Simulation summary

DFT (PBE) run on SnGe9 in Imm2 finished: computed band gap = 0.00 eV; vs experiment: Ge0.9Sn0.1 (alloy, Fd-3m): smallest direct gap 0.53 eV (film, 59 nm, 82 K, photovoltage spectroscopy)
DFT (PBEsol) run on orthorhombic ordered CdS₀.₅Se₀.₅ in #24 finished: computed smallest direct gap = 0.704 eV
HSE06@PBE run on Sn₂AsPCl₂, 2D form finished: computed band gap = 2.32 eV
PET-OMAD-S (machine-learned potential) run on rhombohedral ordered AlAs₀.₅Sb₀.₅ in #160, +2.25% shear strain between [1-100] and [0001] finished: lowest optical phonon at the zone centre (negative if imaginary) = 59.18 cm⁻¹
DFT (PBE) run on ScAlN2 in P-6m2 finished: hole mass (harmonic mean over directions) = 0.372 m_e
DFT (PBE) run on monoclinic Tm₂Pr₃Fe₂ in #15 finished: energy of formation = 0.09 eV/atom
PET-MAD-S 1.6+D3(BJ) (machine-learned potential) run on sinoite (disilicon dinitride oxide), -2% uniaxial strain along [100] finished: energy relative to the unstrained cell = 3.990 meV/atom, uniaxial stress, positive in tension = -5.402 GPa
rev-vdW-DF2 run on trigonal YGe₂SbTe₅ in #156, +1.6% uniaxial strain along [0001] finished: lattice constant a = 4.259 Å, lattice constant c = 17.48 Å, density = 6.009 g/cm³, mean distance to the nearest neighbour = 2.983 Å, shortest distance from Te to its first shell of neighbours = 2.931 Å, longest distance from Te to its first shell of neighbours = 3.277 Å
DFT (PBEsol) run on BiTiAl2O6 in R3 finished: density of states within about 0.2 eV of the Fermi level = 0.526 states/eV per atom, spin polarisation near the Fermi level = 99.70 %, largest spin moment on one atom = 0.724 μB
DFT (PBE) run on monoclinic ordered Sn₀.₅GeSi₁.₅N₄ in #6 (remark: doubtful: it includes the strain energy of another functional's geometry) finished: energy of formation = -0.47 eV/atom
LAK run on orthorhombic TaTiSi₂ in #65 finished: density of states within about 0.2 eV of the Fermi level = 0.475 states/eV per atom, mean Fermi velocity = 5.027 10⁵ m/s
PET-OMAD-S+D3(BJ) (machine-learned potential) run on Sb4Se3Te3 in P2/m finished: volume = 27.2 Å³/atom
DFT (PBE) run on orthorhombic TiFe₂Co in #38 finished: energy of formation = -0.14 eV/atom
HSE06@PBE run on orthorhombic Cs₂Se₃ in #36 finished: computed smallest direct gap = 1.533 eV
PET-OMat-S (machine-learned potential) run on hexagonal MgMn₆Sn₆ in #191 finished: energy of formation = -0.03 eV/atom
DFT (PBE) run on NdV4Si12 in Im-3 finished: energy of formation = 0.36 eV/atom
DFT (PBEsol) run on Ru2CoNiSi8 in R-3m finished: density of states within about 0.4 eV of the Fermi level = 0.384 states/eV per atom
DFT-LDA run on tetragonal ordered Ga₀.₅Al₀.₅Bi in #115, -2% uniaxial strain along [001] (remark: without LO-TO splitting) finished: top optical phonon = 306 cm-1
PW91 run on CuPt-ordered In₀.₅Ga₀.₅P, +1% uniaxial strain along [0001] finished: mean electron mass = 0.05 m_e; vs experiment: In0.5Ga0.5P (partially ordered, R3m): electron mass 0.08 m_e (film, from linear shift of interface free-electron to acceptor line in GaAs/In0.5Ga0.5P heterostructure, magneto-photoluminescence)
rev-vdW-DF2 run on tetragonal LiSbO₂ in #99 (remark: without LO-TO splitting) finished: top optical phonon = 525 cm-1
DFT (PBE) run on monoclinic ordered Ge₀.₇₅Si₀.₂₅ in #10 finished: lattice constant a = 6.602 Å, lattice constant b = 4.000 Å, lattice constant c = 6.923 Å, density = 4.469 g/cm³, mean distance to the nearest neighbour = 2.430 Å, β of the conventional cell = 90.01 °
LAK run on orthorhombic PdPtS₂ in #25 (remark: doubtful: it includes the strain energy of another functional's geometry) finished: energy of formation = -0.61 eV/atom
rVV10 run on trigonal cobalt monoaluminide (CoAl) in #164 finished: density of states within about 0.2 eV of the Fermi level = 0.858 states/eV per atom, spin polarisation near the Fermi level = -47.25 %, largest spin moment on one atom = 1.751 μB
DFT (PBE) run on orthorhombic Si₄CGe₃ in #38, -3% uniaxial strain along [100] (remark: doubtful) finished: density of states within about 0.2 eV of the Fermi level = 0.116 states/eV per atom